| compound | symmetry | case | method | result |
|---|---|---|---|---|
| Ni₄P₂Ti | P4₂/mnm | - | DFT (r2SCAN) | magnetization M 0.10 μB per atom |
| Ga₃LaPd₂ | P6/mmm | - | DFT (r2SCAN) | E_f -0.80 eV/atom |
| chalcopyrite AgInSe2 | I-42d | - | a Pourbaix diagram (r2SCAN+rVV10, with tabulated energies of ions and oxides) | maximum Pourbaix decomposition energy at pH 13 from −0.7 to 0.7 V 0.85 eV/atom |
| MnO₅Sr₂Tl | P4/mmm | - | r2SCAN+U | theoretical density 6.91 g/cc; energy relative to competing phases 37 meV per atom |
| HfTaN3 | Cmcm | - | DFT (r2SCAN) | theoretical density 12.10 g/cc; energy relative to competing phases 30 meV per atom; E_coh per atom 7.26 eV/atom; density of states at the Fermi level 0.03 per eV per atom |
| Ni₉O₁₀ | C2/m | - | r2SCAN+U | E_f -1.14 eV/atom |
| Ni-lizardite (1:1 nickel phyllosilicate) | - | - | r2SCAN+rVV10 | average volume per atom 9.6 Å³/atom |
| F₁₂Li₅Mn₃ | P1 | element: Li | r2SCAN+U | avg. E_bind of Li in the lattice 5.15 eV/atom; average voltage for full Li extraction 5.15 V; volume change upon lithium uptake relative to the lithium-free structure 17.3 %; decomposition energy after full lithium extraction (negative if stable) 112 meV per atom; theoretical gravimetric energy density (Li-ion cathode) 1615 Wh/kg |
| sodium nickel dioxide | P2/c | - | DFT (r2SCAN) | E_f -1.39 eV/atom |
| CuGaO₆Pr₂ | P2₁/c | - | DFT (r2SCAN) | E_f -2.52 eV/atom |
| AuKNa₂O₂ | Pnnm | - | r2SCAN+rVV10 | magnetization M 0.00 μB per atom |
| F₁₀Ni₃ | P1̄ | - | r2SCAN+U | E_f -1.66 eV/atom |